We ran vdW-DF-cx on monoclinic Sb4(TeO4)(PO4)3 (space group Cm, monoclinic) (remark: the magnetic order is undecided) and found that its net spin moment is 0.04 μ_B/atom.
We ran r2SCAN on monoclinic La2SiO4(CN2) (space group P2_1/c, monoclinic) and found that its calculated bandgap energy is 4.31 eV.
We ran r2SCAN, against HSE06's band edges on the Pd interstitial (Pd(i)) in rhombohedral Y3BiO6 (space group R-3, rhombohedral) and found that its donor ionization energy is 2.85 eV, its acceptor ionization energy is 2.26 eV and its trap depth of the deepest defect level, relative to the nearest band edge is 1.58 eV.
When a (11-26)-oriented rhombohedral Fe8Al surface (space group R-3, rhombohedral) is calculated with r2SCAN, the work function is 4.06 eV.
When CaHf3N4 (space group P63/mmc) is calculated with PBEsol, the mass per unit volume is 10.90 g/cm³, the E_compound − E_competing phases is 18 meV per atom and the total DOS at the Fermi energy is 0.19 per eV per atom.
We ran r2SCAN+D4 on HfTe5 (space group Cmcm) and found that its energy of exfoliation is 13.34 meV/Å².
When cubic Mg3SbN (space group Pm-3m, cubic) is calculated with HSE06, the calculated bandgap energy is 1.41 eV. In the lab, Mg3SbN (Pm-3m) shows a smallest direct gap of 1.3 eV (film, 295 K, optical absorption onset).
When Ga-site Be (Be(Ga)) in cubic GaAl3Sb4 (space group P-43m, cubic) is calculated with a hydrogen-like model (on r2SCAN+rVV10's band mass) (remark: a hydrogen-like estimate), the acceptor ionization energy is 0.04 eV and the trap depth of the deepest defect level, relative to the nearest band edge is 0.04 eV.
We ran r2SCAN on orthorhombic Pu2Al3Si4 (space group Cmce, orthorhombic) and found that its mass per unit volume is 6.98 g/cm³, its E_compound − E_competing phases is 37 meV per atom, its cohesive energy of the solid is 4.37 eV atom⁻¹ and its total DOS at the Fermi energy is 0.50 per eV per atom.
When a (102)-oriented tetragonal CoPdP surface (space group P4/nmm, tetragonal) (no spin) is calculated with r2SCAN, the surface formation energy is 1.55 J m-2.
We ran r2SCAN+rVV10 on Ru2TaGe (space group I4/mmm) and found that its formation enthalpy is -0.37 eV atom⁻¹.
We ran r2SCANh on rhombohedral Sc15InW16N48 (space group R3, rhombohedral) and found that its formation enthalpy is -1.03 eV atom⁻¹.
We ran r2SCAN on a (100)-oriented monoclinic Fe7Al3 surface (space group C2/m, monoclinic) and found that its work function is 4.11 eV.
When kalsilite (KAlSiO4) (space group P63) is calculated with r2SCAN, the self-trapped hole (STH) level above Ev is 2.17 eV and the self-trapped hole (STH) binding energy is 0.71 eV.
We ran r2SCAN on hexagonal ThFe3Al2 (space group P6/mmm, hexagonal) and found that its mean energy for a set of vacant lattice sites is 2.06 eV.
We ran r2SCAN on monoclinic Mg3UN4 (space group P2/c, monoclinic) and found that its net spin moment is 0.00 μ_B/atom.
When LaMgGa3O7 (space group Cmm2) is calculated with PBEsol ΔSCF, scaled to measurement, the estimated lowest 4f→5d absorption energy of Ce³⁺ is 3.28 eV.
We ran r2SCAN on a (211)-oriented cubic SrMn7O12 surface (space group Im-3, cubic) and found that its surface formation energy is 1.33 J m-2.
We ran r2SCAN on interstitial N in ErNi4In (space group F-43m) (remark: 4f moments left out) and found that its N binding energy (one added atom) is -0.47 eV, its relaxation volume of one N interstitial is 14.4 Å3 and its ΔM_tot of the cell on adding one N atom is 0.00 μ_B.
We ran r2SCAN on tetragonal Be2SnSiAs4 (space group I-4, tetragonal) and found that its calculated minimum direct band gap is 1.39 eV.
When a (110)-oriented tetragonal K4TeO5 surface (space group I4, tetragonal) is calculated with r2SCAN, the surface formation energy is 0.36 J m-2.
When monoclinic Sm2W3Si4 (space group P2_1/c, monoclinic) is calculated with r2SCAN, the bulk modulus B0 is 170 GPa.
When orthorhombic Zr3BeO (space group Cmcm, orthorhombic) is calculated with r2SCAN, the net spin moment is 0.00 μ_B/atom.
When the (023) surface of Sc4SbS2 (space group Cmcm) is calculated with r2SCAN, the work function is 3.15 eV.
When tetragonal MgTi3N4 (space group I4/mmm, tetragonal) is calculated with r2SCAN+rVV10, the mass per unit volume is 4.92 g/cm³, the E_compound − E_competing phases is 1 meV per atom, the cohesive energy of the solid is 6.31 eV atom⁻¹ and the total DOS at the Fermi energy is 0.30 per eV per atom.
When tetragonal Ni2PtCu (space group P4/mmm, tetragonal) is calculated with r2SCAN, the shear modulus μ is 84 GPa and the elastic modulus (E) is 223 GPa.
We ran RPBE on a (110)-oriented cubic MgNi surface (space group Pm-3m, cubic) (remark: on (110), C next to Mg and Ni, H to Ni) and found that its E_ads(dissociated CH4, adjacent fragments, RPBE) is 0.38 eV.
When trigonal Ru2IrO6 (space group P321, trigonal) is calculated with r2SCAN, the formation enthalpy is -1.03 eV atom⁻¹.
When a (103)-oriented tetragonal SrLa2Ta2N6 surface (space group I4/mmm, tetragonal) is calculated with r2SCAN, the surface formation energy is 1.15 J m-2.
When orthorhombic Ba3ZnO4 (space group Pnma, orthorhombic) is calculated with HSE06, the net spin moment is 0.00 μ_B/atom.
We ran r2SCAN+rVV10 on Y2Ti2O5S2 (space group I4/mmm) and found that its mass per unit volume is 4.28 g/cm³, its E_compound − E_competing phases is -32 meV per atom and its cohesive energy of the solid is 6.77 eV atom⁻¹.
When triclinic FeIn17Mo3O36 (space group P1, triclinic) is calculated with r2SCAN (remark: the magnetic order is undecided), the largest atom-resolved magnetic moment is 3.80 μ_B, the μ_0M_s is 0.08 T and the min(E_non-FM) − EFM is 0.0 meV per magnetic atom.